{"compound": "cubic YSc₃O₆", "space_group": "Ia3̄, cubic", "method": "r2SCAN with spin-orbit coupling, ΔSCF scaled to measurement", "Bi³⁺ A-band absorption energy [eV]": 3.24}
{"compound": "(111) cubic NbNi₆Al surface", "space_group": "Pm3̄m, cubic", "system": "spin polarization neglected", "method": "r2SCAN", "surface energy γ [J m-2]": 2.3}
{"compound": "rhombohedral SrHf(BO₃)₂", "space_group": "R3̄c, rhombohedral", "method": "HSE06", "calculated E_g (direct) [eV]": 7.22}
{"compound": "rhombohedral Sr₄YBi₂AlO₁₂", "space_group": "R3̄, rhombohedral", "method": "r2SCAN+rVV10", "D_calc [g cm⁻³]": 6.53, "energy above the lowest-energy combination of other phases [meV/atom]": 33, "crystal binding energy relative to isolated atoms [eV/atom]": 5.38}
{"compound": "triclinic Sc₁₇Ti₄Ta₄C₂₁", "space_group": "P1̄, triclinic", "method": "r2SCAN", "remark": "the magnetic order is undecided", "maximum local magnetic moment [μ_B]": 0.04, "volume magnetization μ_0M [T]": 0.02, "magnitude of the spin polarization at the Fermi level [%]": 75}
{"compound": "tetragonal IrPd₂Al₂Pb", "space_group": "I4/mmm, tetragonal", "method": "r2SCAN", "remark": "with spin-orbit coupling", "energy above the lowest-energy combination of other phases [meV/atom]": 45}
{"compound": "(111) cubic Mn₂NbGa surface", "space_group": "Fm3̄m, cubic", "method": "r2SCAN", "surface energy γ [J m-2]": 1.5}
{"compound": "tetragonal SrBePF", "space_group": "P4/nmm, tetragonal", "method": "HSE06", "calculated band-gap energy [eV]": 2.0}
{"compound": "monoclinic Sn₅O₆", "space_group": "Cc, monoclinic", "method": "r2SCAN", "ΔE_f [eV/atom]": -1.5}
{"compound": "trigonal In₇AlAs₈", "space_group": "P3m1, trigonal", "method": "r2SCAN+rVV10", "ΔE_f [eV/atom]": -0.4}
{"compound": "(111) tetragonal CoPdPt₂ surface", "space_group": "P4/mmm, tetragonal", "method": "r2SCAN", "work function [eV]": 5.2}
{"compound": "monoclinic TaRe₂Rh₃", "space_group": "P2/c, monoclinic", "method": "r2SCAN", "modulus of elasticity in shear [GPa]": 165, "elastic modulus [GPa]": 422}
{"compound": "tetragonal Rh₇AsP₃", "space_group": "P4/nmm, tetragonal", "method": "r2SCAN", "D_calc [g cm⁻³]": 8.87, "energy above the lowest-energy combination of other phases [meV/atom]": 54, "crystal binding energy relative to isolated atoms [eV/atom]": 5.38, "DOS at the Fermi level [per eV per atom]": 0.38}
{"compound": "orthorhombic Ac₃MgIr", "space_group": "Cmcm, orthorhombic", "method": "r2SCAN+rVV10", "modulus of elasticity in shear [GPa]": 13, "elastic modulus [GPa]": 35}
{"compound": "Zn7Ge(SH)12Cl2F2", "space_group": "P1", "method": "r2SCAN", "average volume per atom [Å^3/atom]": 18}
{"compound": "CoRuAlSi", "space_group": "Pmmm", "method": "r2SCAN", "magnetization M [μB/atom]": 0.0}
{"compound": "ZnBe3O4", "space_group": "I-42m", "method": "r2SCAN", "average volume per atom [Å^3/atom]": 8}
{"compound": "(103) tetragonal CaFe₂As₂ surface", "space_group": "I4/mmm, tetragonal", "method": "r2SCAN", "work function [eV]": 4.0, "expt.": "CaFe2As2 (122-type iron arsenide, I4/mmm): work function = 2.7 eV ((001) face, photoemission spectroscopy)"}
{"compound": "(210) triclinic GdHg₁₆Be₃PSe₁₉ surface", "space_group": "P1, triclinic", "method": "r2SCAN", "surface energy γ [J m-2]": 0.2}
{"compound": "(113) tetragonal Ac₃Cu₄Si₄ surface", "space_group": "P4̄m2, tetragonal", "method": "r2SCAN", "work function [eV]": 3.3}
{"compound": "orthorhombic Zr₃N₂", "space_group": "Fddd, orthorhombic", "method": "r2SCAN", "magnetization M [μB/atom]": 0.0}
{"compound": "rhombohedral Mn₅Al₈", "method": "r2SCAN", "D_calc [g cm⁻³]": 4.33, "energy above the lowest-energy combination of other phases [meV/atom]": 107, "crystal binding energy relative to isolated atoms [eV/atom]": 3.63, "DOS at the Fermi level [per eV per atom]": 0.41}
{"compound": "SmPt2Ge2", "space_group": "P4/nmm", "system": "(101) surface", "method": "r2SCAN", "work function [eV]": 3.5}
{"compound": "CsCuSnS3", "space_group": "P21/m", "method": "r2SCAN+rVV10", "magnetization M [μB/atom]": 0.0}